Simulation summary

Formula, Space group, Case, measured, Method, Remark, net magnetic moment μ [Bohr magnetons per atom]
Fe2Ga2S5 (iron gallium sulfide), #164, +1.2% axial strain in the [11-20] direction, -, HSE06, not the ground state, 0.89
LiRuF6 (lithium ruthenium fluoride), #149, (0001)-plane biaxial strain: +2.4%, -, HSE06, -, 0.38
Ti-Ag-Au compound TiAgAu, #107, keeping the TiPtAu lattice, -, r2SCAN, -, 0.22
1T-vanadium disulfide, -, +2.25% [11-20]/[0001] shear strain, -, PBEsol+SOC, -, 0.18
L21 NbCo2Al, -, +3% [001]/[110] shear strain, unstrained NbCo2Al (Fm-3m): saturation moment per atom = 0.3375 μB, LDA, -, 0.43
TiVMo2O6 (titanium vanadium molybdenum oxide), #146, "+3.6% biaxial strain in (0001), no Poisson relaxation", -, PBEsol, doubtful: it relaxed to a cell whose proportions differ from the given one's by over 8%, 0.10
CoC2N2S2, C2/m, -, -, PBEsol+SOC, -, 0.14
MnBeGeSiAs4, #82, -, -, PBEsol+SOC, -, 0.62